First-principles data

hybrid DFT (HSE06) predicts that TiPdO$_{4}$ (space group No. 65) has a theoretical band gap of 1.3 eV. r2SCAN+U+rVV10 predicts that FeOCl$_{2}$ (space group No. 71) has a theoretical band gap of 0.0 eV. hybrid DFT (HSE06) gives Sc$_{3}$NiO$_{6}$ (space group No. 148) a theoretical band gap of 2.6 eV. DFT (r2SCAN) gives Mn$_{5}$Mo$_{3}$Zr$_{4}$ (space group No. 187) a theoretical band gap of 0.0 eV. r2SCAN+rVV10 predicts that ZrSe$_{4}$ (space group No. 11) has a theoretical band gap of 0.5 eV. DFT (r2SCAN) gives Cu5Si3 (space group P-3m1) a theoretical band gap of 0.0 eV. r2SCAN+rVV10 predicts that YGeF$_{7}$ (space group No. 59) has a theoretical band gap of 6.3 eV. DFT (r2SCAN) gives Mn4AlSnGe (space group Cm) a theoretical band gap of 0.0 eV. hybrid DFT (HSE06) gives Ti$_{2}$CuLa$_{4}$O$_{11}$ (space group No. 38) a theoretical band gap of 2.3 eV. DFT (r2SCAN) gives MnScSi (space group No. 62) a theoretical band gap of 0.0 eV. hybrid DFT (HSE06) predicts that ScMoO3 (space group P-1) has a theoretical band gap of 2.7 eV. G0W0 with spin-orbit coupling predicts that ZnSc2S4 (space group Imma) has a theoretical band gap of 1.9 eV. Experiment gives ZnSc2S4 (spinel, Fd-3m) an optical gap of 2.1 eV (optical absorption). DFT (r2SCAN) gives MnCeSe$_{3}$ (space group No. 62) a theoretical band gap of 0.0 eV. DFT (r2SCAN) predicts that AuSr$_{3}$PO$_{2}$ (space group No. 143) has a theoretical band gap of 0.0 eV. r2SCAN+rVV10 predicts that In$_{2}$GeS$_{5}$ (space group No. 70) has a theoretical band gap of 1.6 eV. r2SCAN+rVV10 gives Au$_{2}$SbSe$_{3}$ (space group No. 164) a theoretical band gap of 0.0 eV. DFT (r2SCAN) predicts that HfSi$_{2}$N$_{4}$ (space group No. 166) has a theoretical band gap of 2.1 eV. DFT (r2SCAN) gives Zn2SiO4 (space group P4122) a theoretical band gap of 3.2 eV. As measured, Zn2SiO4 (willemite, R-3) has a band gap of 5.4 eV. hybrid DFT (HSE06) gives FeO$_{2}$ (iron dioxide) (space group No. 122) a theoretical band gap of 1.1 eV. r2SCAN+rVV10 gives Ga$_{2}$O$_{5}$Se (space group No. 2) a theoretical band gap of 4.6 eV. hybrid DFT (HSE06) gives TaBO4 (space group I41/a) a theoretical band gap of 4.8 eV. hybrid DFT (HSE06) predicts that BiBO$_{3}$ (bismuth orthoborate) (space group No. 160) has a theoretical band gap of 4.4 eV. r2SCAN+rVV10 predicts that Au$_{2}$O$_{2}$F$_{6}$ (space group No. 2) has a theoretical band gap of 0.1 eV. DFT (r2SCAN) predicts that LaGaO$_{3}$ (lanthanum gallium oxide) (space group No. 127) has a theoretical band gap of 3.9 eV. Measurements on LaGaO3 (orthorhombic perovskite, Pnma) find a band gap of 4.4 eV. r2SCAN+rVV10 gives AuCuFe$_{2}$P$_{2}$ (space group No. 99) a theoretical band gap of 0.0 eV. DFT (r2SCAN) gives Al$_{2}$GaIr$_{4}$ (space group No. 139) a theoretical band gap of 0.0 eV. DFT (r2SCAN) gives Pd$_{2}$ZnSiO$_{5}$ (space group No. 88) a theoretical band gap of 1.2 eV. hybrid DFT (HSE06) predicts that ZrTiO$_{4}$ (zirconium titanate) (space group No. 12) has a theoretical band gap of 5.0 eV. When ZrTiO4 (alloy, Pbcn) is measured, the band gap is 3.65 eV (diffuse reflectance at room temperature). DD-RSH-CAM with spin-orbit coupling gives Na2CdOF2 (space group I4/mmm) a theoretical band gap of 4.1 eV. DFT (r2SCAN) gives AlNiSi$_{2}$P$_{4}$ (space group No. 121) a theoretical band gap of 0.0 eV. DFT (r2SCAN) predicts that K2Ba2SCl4 (space group Cm) has a theoretical band gap of 2.5 eV. hybrid DFT (HSE06) gives Li$_{2}$C$_{2}$O$_{4}$·8H$_{2}$O (space group No. 2) a theoretical band gap of 5.3 eV.